Calculated properties

Crystal & Space group & Case & Functional & Remark & Result & measured \\
\hline
ordered In$_{0.5}$Al$_{1.5}$O$_3$ & Cm & - & PBE+D3(BJ) & - & cell volume per atom 10.7 Å³ per atom & - \\
Fe$_2$CoNi intermetallic & Pmmm & - & DFT (PBE) & - & electronic density of states near the Fermi level (within about 0.2 eV) 0.963 states/eV per atom; ⟨v$_F$⟩ 3.052 10⁵ m/s; near-E$_F$ spin polarization -54.18 %; maximum spin magnetic moment on a single atom 2.564 Bohr magnetons & - \\
iron gallium oxide Fe$_2$GaO$_4$ & Imma & +1% isotropic strain within the (100) plane & MACE-MPA-0 (machine-learned potential) & - & E$_{strained}$ − E$_{unstrained}$ 1.563 meV/atom; ⟨σ$_∥$⟩ (tension positive) 2.220 GPa & - \\
hexagonal PdTe & - & - & WC & without LO-TO splitting & top zone-centre optical mode 184 cm^-1 & - \\
InGa4AlP6 & Cm & +0.5% biaxial strain in the (100) plane & DFT (PBEsol) & - & cell volume per atom 21.1 Å³ per atom & - \\
Rb2SnI6 & Fm-3m & - & SevenNet-0 (machine-learned potential) & - & cell volume per atom 45.4 Å³ per atom & volume 43.36 Å³/atom (diffraction) \\
Hf3ZrSe8 & C2/m & +2% biaxial strain in the (100) plane, other dimensions held & r²SCAN+D3(BJ) & - & average nearest-neighbor distance ⟨d$_{NN}$⟩ 2.681 Å; shortest Hf–X distance (X in the first shell) 2.678 Å; largest Hf–ligand distance in the first coordination shell 2.683 Å & - \\
Sn$_2$Ge$_3$Se$_3$Te$_2$ & R3m & uniaxially strained by +2.4% along [010], zero transverse strain & DFT (PBE) & - & E$_{strained}$ − E$_{unstrained}$ 3.846 meV/atom; uniaxial stress (tension positive) 1.829 GPa & - \\